Computed values

- TaWSi₄ in Cmmm, #65, (010) surface plane, 11.9 Å film: DFT-r2SCAN WF 4.36 eV
- MgFeF₄ in Cmmm, #65, (100) surface plane, 10.0 Å film: DFT-PBEsol WF 5.21 eV
- Cu₂Al₃ in Immm, #71, (001) surface plane, 6.9 Å film: DFT (LDA) WF 4.01 eV
- NiAs-type zirconium monotelluride, (112̄0) surface plane, 3.7 Å film: DFT-PBEsol WF 3.90 eV
- TiSb2 in I4/mcm, (101) surface, 11.0 Å film: DFT-r2SCAN WF 4.32 eV
- gallium phosphide, thin (110)-oriented layer, about 12 Å thick, with N for the outermost P: PW91 WF 4.78 eV
- HfPdSi in Pnma, #62, (010) surface plane, 3.9 Å film: DFT-PBEsol WF 4.44 eV
- molybdenum, (110) surface plane, 15.6 Å film: DFT-PBE WF 4.53 eV [experiment: work function 4.95 eV ((110) face)]